compound, symmetry, case, theory, remark, result, lab value
tin(II) sulfide, -, nanosheet, r2SCAN, doubtful: it relaxed to a cell whose proportions differ from the given one's by over 8%; without LO-TO splitting, ω_max(Γ) 315 cm⁻¹, -
Co2PdPtNi2, P3m1, "+1.6% uniaxial strain along [0001], other dimensions held", PBEsol, -, average DOS within approximately ±0.2 eV of the Fermi level 1.195 states/eV per atom; spin polarisation of the electronic states near the Fermi level -70.95 %; maximum local spin moment 1.878 Bohr magnetons; E_strain 3.693 meV per atom; tension-positive uniaxial stress 5.979 GPa, -
Al7P3As2Sb2, R3m, -3% biaxial strain in the (0001) plane, SevenNet-0 (machine-learned potential), -, E_strain 17.10 meV per atom; avg. in-plane stress (+ = tension) -3.833 GPa, -
HfSi4CGe4, R3m, at 5 GPa, rev-vdW-DF2, -, average DOS within approximately ±0.2 eV of the Fermi level 0.503 states/eV per atom, -
CuP2VSe6, C2, -, rSCAN, -, net magnetization 0.2 μB/atom, -
Al4PAs3, Cm, -, PBEsol, without LO-TO splitting, ω_max(Γ) 404 cm⁻¹, -
Pt4GeSi3, Pmn21, "+3.6% biaxial strain in the (010) plane, other dimensions held", SevenNet-l3i5 (machine-learned potential), -, E_strain 33.03 meV per atom; avg. in-plane stress (+ = tension) 8.515 GPa, -
Pb2AsTaO6, Pmm2, on the lattice of Pb2SbTaO6, rev-vdW-DF2, -, electron band mass 0.40 mₑ, -
Li5CoOF5, Cmmm, -, PBE+U, -, cell volume per atom 9 Å³ per atom, -
lead hafnate, R3m, -1% biaxial strain in the (0001) plane, PBE, -, lattice parameter a 5.820 Å; c-axis length 7.380 Å; calculated density 9.979 g/cm^3; mean nearest-neighbour (NN) spacing 2.122 Å; shortest O–neighbor distance in the first coordination shell 2.031 Å; first-shell O bond distance (max.) 2.152 Å, -
gold monoiodide, Cmcm, on the lattice of InI, r2SCAN, doubtful, mean nearest-neighbour (NN) spacing 2.610 Å; average Au-site bond length (9 nearest neighbors) 3.626 Å, -
Ni4SiGe3, Pm, -, r2SCAN, -, shortest Ni–neighbor distance in the first coordination shell 2.259 Å; first-shell Ni bond distance (max.) 2.841 Å, -
BiSbSe2Te, R3m, -, GW (G0W0 from PBE), doubtful: the gap is so narrow that the bands may be crossed or inverted, computed lowest direct bandgap 0.083 eV, "BiSbSe2Te (alloy, R-3m): band gap 0.16 eV (300 K, onset of infrared transmittance)"
tellurium-I, -, +3% uniaxial strain along [1-100], PBE+D3(BJ), -, cell volume per atom 32 Å³ per atom, unstrained Te (P3121): volume 33.99 Å³/atom (diffraction)
InGaN2, P3m1, "+2.4% uniaxial strain along [0001], other dimensions held", AM05, -, E_strain 7.051 meV per atom; tension-positive uniaxial stress 7.015 GPa, -
Cs2AgSbCl6 double perovskite, Fm-3m, "+2% biaxial strain in the (110) plane, other dimensions held", LDA, -, hole effective mass mh* harmonically averaged over directions 0.363 mₑ, -